First-principles data

Formula	Space group	System	Method	Remark	Calculated band gap [eV]	expt.
Co3CrO4(OH)4	Pm	-	HSE06	-	3.17	-
AgBrCl4	C2221	-	PBE	-	1.81	-
NaMg2PCl2	P-3m1	-	HSE06	-	3.32	-
Pd3Tl4Pb2	P6/mmm	-	r²SCAN	-	0.00	-
CaCuN	I4/mmm	-	r²SCAN	-	0.00	-
Ag2BaS2	P-3m1	-	HSE06	-	1.97	-
CsBaAs2P5	P21	-	PBEsol	-	1.34	-
LiH6AsO6	P3	-	PBEsol	-	3.83	-
KZnP	P213	-	HSEsol	-	1.93	-
LaTiN2F	Cc	-	r2SCANh	-	2.49	-
NiFeO(SO4)	C2/c	-	r2SCAN+U	-	2.30	-
Ca3Bi2Sb	P63/mcm	-	r²SCAN	-	0.00	-
ordered Hf0.5Zr0.5Os	Fm-3m	-	r²SCAN	-	0.00	-
marcasite-type NiSe2	Pnnm	-	r²SCAN	-	0.21	-
NdSeCl	P-62m	-	PBE	4f levels left out	1.34	-
LiRaBi	P63/mmc	-	HSE06	-	0.86	-
NaCu2VSe4	P-42m	-	HSE06	-	1.65	-
Li2C2O4	P21/c	-	HSE06	-	5.33	-
Ca2MgN2	I4/mmm	-	r2SCAN+rVV10	-	0.00	-
Th2CoAuPb2	I-42d	-	r²SCAN	-	0.47	-
ordered SrSn0.5Ge0.5O3	R-3	-	HSE06	-	3.02	-
Cs3Bi2Cl9	P-3m1	-	DD-RSH-CAM with spin-orbit coupling	-	3.94	Cs3Bi2Cl9 (Pnma): optical gap = 3.28 eV (the energy of the exciton peak, at room temperature, by spectroscopic ellipsometry, on a single crystal)
KBe4As3	P4/mmm	-	HSE06	-	0.97	-
HfZr2Ir3Sb3	P3m1	start: r²SCAN	GW (G0W0@r2SCAN)	-	1.93	-